Computed values

Within HSE06 hybrid DFT, InGa2PAs2 (Imm2, #44) is found to have a volume of 23.8 Å³ per atom. Ba3Sr (Cmmm, #65) was studied in MS1, where its volume equals 63.8 Å³ per atom. AgCuHgSnTe4 (I-4, #82) was studied in r2SCAN meta-GGA, where its volume equals 32.0 Å³ per atom. Within HSE12, V6PtNi (Pm-3, #200) is found to have a volume of 12.9 Å³ per atom. Within DFT (PBEsol), InGaAs2O8 (Immm, #71) is found to have a volume of 10.4 Å³ per atom. Within DFT (PBEsol), PtTeO4 (I-4) is found to have a volume of 15.1 Å³ per atom. Within r²SCAN+rVV10, MgAgBi (P4/nmm, #129) is found to have a volume of 23.2 Å³ per atom. Within DFT-LDA, BaCaBiF (P4/nmm, #129) is found to have a volume of 28.3 Å³ per atom. Within PET-OMat-S (machine-learned potential), YSc2GaN4 (Cmmm) (-1.6% biaxial strain in the (001) plane) is found to have a volume of 11.7 Å³ per atom. NaAgZnS2 (P3m1, #156) was studied in r2SCAN meta-GGA, where its volume equals 20.1 Å³ per atom. TeS2 (R-3m) was studied in PET-OMAD-S+D3(BJ) (machine-learned potential) (remark: doubtful: it relaxed to a cell whose proportions differ from the given one's by over 8%), where its volume equals 22.5 Å³ per atom. Within PET-OMAD-S (machine-learned potential), Ca4GeSe5 (I4, #79) is found to have a volume of 24.8 Å³ per atom. Within BEEF-vdW, Nb2MoRu4Ir (P4/mmm, #123) is found to have a volume of 15.2 Å³ per atom. Mn2AlSi (I4mm) was studied in OFR2, where its volume equals 12.7 Å³ per atom. BeZnGe2N4 (I-4, #82) was studied in optPBE-vdW, where its volume equals 10.6 Å³ per atom. Within DFT (PBEsol), HfZr2Rh6Ga3 (Immm, #71) is found to have a volume of 15.2 Å³ per atom. Within MACE-MPA-0 (machine-learned potential), MgY3O (Pm-3m, #221) is found to have a volume of 22.8 Å³ per atom. Cd4S3Te (Cm, #8) (-1.5% strain applied along the [100] axis) was studied in Stillinger-Weber (force field), where its volume equals 26.7 Å³ per atom. Within HSE06 hybrid DFT, YCoZnAl2 (I4mm, #107) is found to have a volume of 17.3 Å³ per atom. Within DFT (PBEsol), NaAu3ZrSe4 (P-43m) is found to have a volume of 26.1 Å³ per atom. Within DFT (PBEsol), Rb4HFBr2 (P2/m, #10) is found to have a volume of 31.3 Å³ per atom. WTi3Si2Ge2 (Pmmm) was studied in MACE-MPA-0 (machine-learned potential), where its volume equals 15.4 Å³ per atom. Within BLYP, PdNiSi2 (Pmm2, #25) is found to have a volume of 14.1 Å³ per atom. Within GFN1-xTB (tight binding), InAlPAs (R3m) (at 3 GPa) is found to have a volume of 22.7 Å³ per atom. Sb2S2Se (R-3m) (at 1.5 GPa) was studied in optPBE-vdW, where its volume equals 25.4 Å³ per atom. Within PET-OMAD-S (machine-learned potential), ZrAg5 (P-62m, #189) is found to have a volume of 17.4 Å³ per atom. Measurements on unstrained BeO (P42/mnm) find a volume of 6.97 Å³/atom (diffraction). Within PET-MAD-S 1.6 (machine-learned potential), BeO (P42/mnm, #136) (+1% strain applied along the [001] axis) is found to have a volume of 7.1 Å³ per atom. Ti2Bi (I4/mmm, #139) was studied in r2SCAN meta-GGA, where its volume equals 20.5 Å³ per atom. Within DFT (PBEsol), NbNiSi (P4/nmm, #129) is found to have a volume of 13.3 Å³ per atom. CrTiSi3C5 (P3m1, #156) ((0001)-plane biaxial strain: +1%) was studied in N12, where its volume equals 10.8 Å³ per atom. pyrochlore Lu2V2O7 was studied in r²SCAN+D3(BJ), where its volume equals 10.9 Å³ per atom. Within DFT (PBEsol), MgYAu2Cd2 (P-3m1) (+1.5% biaxial strain in the (0001) plane) is found to have a volume of 20.9 Å³ per atom.